Sb₂SeTe₂ [R3m, no. 160], isolated sheet, 1 layer thick; HSE06@PBE (remark: doubtful); VBM depth below vacuum: 5.51 eV
(11-20) β-potassium bismuth sulfide surface, 6.2 Å thick layer; DFT-PBE; ⟨dNN⟩: 2.883 angstrom; separation of the film's two opposite outermost atomic planes: 4.582 angstrom; minimum nearest-neighbour distance: 2.724 angstrom
(110) Co₂ZnSn surface [P4/mmm, no. 123], 4.3 Å thick layer; DFT-PBEsol; work function φ: 4.51 eV
BiSbTe₃ [C2/m, no. 12], isolated sheet, 1 layer thick; HSE06@PBE; calculated energy band gap: 1.25 eV
ScGe₂SbSe₅ [P3m1, no. 156], isolated sheet, 2 layers thick; DFT-PBE (remark: doubtful); work function φ: 6.21 eV
(11-20) InGaN₂ surface [P3m1, no. 156], 8.4 Å thick layer; HSE06@PBE; calculated direct gap Eg,dir: 1.695 eV; vs lab value: In0.5Ga0.5N (alloy, wurtzite, P63mc): band gap = 1.75 eV (film, 295 K, optical absorption)
Hf2CN [R-3m], neutral N vacancy, 32-atom cell; DFT-PBEsol; mean radial displacement of the defect's first coordination shell (positive outward): 0.037 angstrom; largest displacement magnitude among host-lattice atoms: 0.041 angstrom
(010) PdNiSi₂ surface [Pmc2₁, no. 26], 5.8 Å thick layer; DFT (LDA); work function φ: 4.46 eV
Fe [Fm-3m], (110) surface, 4.8 Å film; WC (remark: doubtful); mean density of states in a window of roughly ±0.2 eV centred on EF: 1.923 states/eV per atom
(100) polar orthorhombic zirconia surface, 10.6 Å thick layer; DFT-PBE; VBM depth below vacuum: 7.08 eV
(100) GaAl₄As₅ surface [Imm2, no. 44], 4.0 Å thick layer; DFT-PBE; E_vac − E_CBM: 3.66 eV
(110) Cs₂PtH₃F₃ surface [Fmm2, no. 42], 9.3 Å thick layer; DFT (r2SCAN); E_vac − E_CBM: 2.77 eV
WMo₃Se₂Te₆ [P-6m2, no. 187], I incorporated on the Se sublattice, 1 out of 6; vdW-DF-cx (remark: doubtful); net spin magnetization integrated over the cell: 0.000 μ_B; maximum site-projected spin moment: 0.000 μ_B
Al₃In [Pm-3m, no. 221]; DFT-PBE; mean density of states in a window of roughly ±0.4 eV centred on EF: 0.451 states/eV per atom; enthalpy of mixing ΔH_mix with respect to pure Fm-3m aluminum and Fm-3m indium: 157.1 meV atom⁻¹
Al₂PAs [Pmn2₁, no. 31]; PBE+D3; ΔHf: -0.57 eV atom⁻¹
CuIn₂PS₂ [I-4m2, no. 119]; DFT-PBEsol; a-axis lattice constant: 4.016 angstrom; cell length c: 16.59 angstrom
BaCO₃ (barium carbonate) [R3m, no. 160], (11-20) face, 10.8 Å thick layer; DFT (LDA); VBM depth below vacuum: 5.45 eV
AlSb [F-43m], (110) surface, 8.7 Å film; HSE06@PBE; calculated direct gap Eg,dir: 1.768 eV; vs lab value: bulk AlSb (zincblende, F-43m): smallest direct gap = 2.22 eV
Sn₂Si₃C₄Ge [Cm, no. 8], neutral vacancy on the C sublattice (site 2 of 4), 30 atoms per supercell; AM05; mean density of states in a window of roughly ±0.4 eV centred on EF: 0.237 states/eV per atom
CdHgZnTe₃ [P3m1, no. 156], neutral vacancy on the Te sublattice (next to 3 Hg and 1 Zn), 24 atoms per supercell; DFT-PBEsol; mean radial displacement of the defect's first coordination shell (positive outward): -0.154 angstrom; largest displacement magnitude among host-lattice atoms: 1.364 angstrom
YSc₂N₃ [P-3m1, no. 164], Ge incorporated on the N sublattice (next to 3 Sc and 3 Y), 1 out of 12; DFT-PBEsol; mean density of states in a window of roughly ±0.4 eV centred on EF: 0.182 states/eV per atom
HfTiO₄ (hafnium titanate) [P2₁2₁2, no. 18], neutral vacancy on the Hf sublattice, 24 atoms per supercell; SCAN; calculated width of the largest electronic gap close to EF: 2.244 eV; calculated gap between the highest occupied and lowest unoccupied levels: 0.031 eV; vs lab value: HfTiO4 (orthorhombic, Pbcn): optical gap = 3.42 eV (film, annealed, indirect allowed transition, XPS Hf:Ti 0.38:0.62, optical absorption)
chalcopyrite MgSiN2 [I-42d]; DFT-PBEsol; V/N: 10.6 Å^3/atom
(100) Y₂AlSi₂ surface [Immm, no. 71], 4.1 Å thick layer; DFT-PBEsol; ⟨dNN⟩: 2.655 angstrom; separation of the film's two opposite outermost atomic planes: 2.671 angstrom; minimum nearest-neighbour distance: 2.447 angstrom
TaSnSe₄ [P2/m, no. 10], isolated sheet, 1 layer thick; PBE+D3(BJ); ⟨dNN⟩: 2.625 angstrom; distance between the outermost atomic planes: 3.143 angstrom; a-axis lattice constant: 3.646 angstrom; unit-cell parameter b: 6.754 angstrom
Mg₂SnSiN₄ [I-4, no. 82]; DFT (LDA) (remark: doubtful: it includes the strain energy of another functional's geometry); ΔHf: -1.17 eV atom⁻¹
Mg₃P₂ (magnesium phosphide) [P-3m1, no. 164], (11-20) face, 10.3 Å thick layer; DFT-PBE (remark: doubtful: it includes the strain energy of another functional's geometry); surface energy γ: 0.86 J/m^2
(100) Pd₂GeSi surface [Pmn2₁, no. 31], 3.4 Å thick layer; DFT-PBEsol; ⟨dNN⟩: 2.329 angstrom; separation of the film's two opposite outermost atomic planes: 2.406 angstrom; minimum nearest-neighbour distance: 2.271 angstrom
HgTe (mercury telluride), (110)-cut slab, ≈14-Å-thick layer; HSE06@PBE; calculated direct gap Eg,dir: 0.733 eV
(001) LaAsO₃ surface [P2₁/m, no. 11], 12.1 Å thick layer; BLYP; VBM depth below vacuum: 4.65 eV
MnGe (manganese monogermanide) [P2₁3, no. 198], (001) face, 9.5 Å thick layer; DFT (LDA); net magnetization: 1.00 μB/atom
InSn [P4/mmm, no. 123]; MACE-MPA-0 (machine-learned potential); V/N: 27.4 Å^3/atom